| Formula | Space group | Case | Functional | Volume [Å^3/atom] | experiment |
|---|---|---|---|---|---|
| NiPt4Ge5 | P3m1 | - | SevenNet-l3i5 (machine-learned potential) | 17.4 | - |
| ScInN2 | R-3m | at 2 GPa | DFT-PBEsol | 11.7 | - |
| cubic tricobalt tetraoxide | - | +1.5% biaxial strain in the (001) plane | CHGNet 0.3.0 (machine-learned potential) | 9.7 | unstrained Co3O4 (Fd-3m): volume = 9.43 Å³/atom (296 K, diffraction) |
| rock-salt scandium mononitride | - | +2.4% biaxial strain in the (001) plane | PET-MAD-S 1.6 (machine-learned potential) | 11.7 | unstrained ScN (Fm-3m): volume = 11.39 Å³/atom (diffraction) |
| Nb2VHfN4 | P2/m | - | DFT-r2SCAN | 10.6 | - |
| strontium hafnium oxide | Cmcm | - | DFT-PBEsol | 13.4 | - |
| Ge2ZrHfO6 | P4/mmm | - | SevenNet-0 (machine-learned potential) | 14.0 | - |
| arsenic | Pm-3m | - | DFT-PBEsol | 19.5 | As (R-3m): volume = 21.53 Å³/atom (diffraction) |
| CSi5N8 | I-4 | -1% uniaxial strain along [001] | PET-OMat-S (machine-learned potential) | 9.0 | - |
| ZnMg3S4 | Pm-3m | - | DFT-PBEsol | 17.0 | - |
| PbSnO3 | Amm2 | -2.4% biaxial strain in the (001) plane | CHGNet 0.3.0 (machine-learned potential) | 14.0 | unstrained PbSnO3 (Fd-3m): volume = 15.39 Å³/atom (diffraction) |
| dicobalt phosphide | Fm-3m | +1.5% biaxial strain in the (001) plane | DFT (LDA) | 11.1 | unstrained Co2P (Pnma): volume = 10.92 Å³/atom (diffraction) |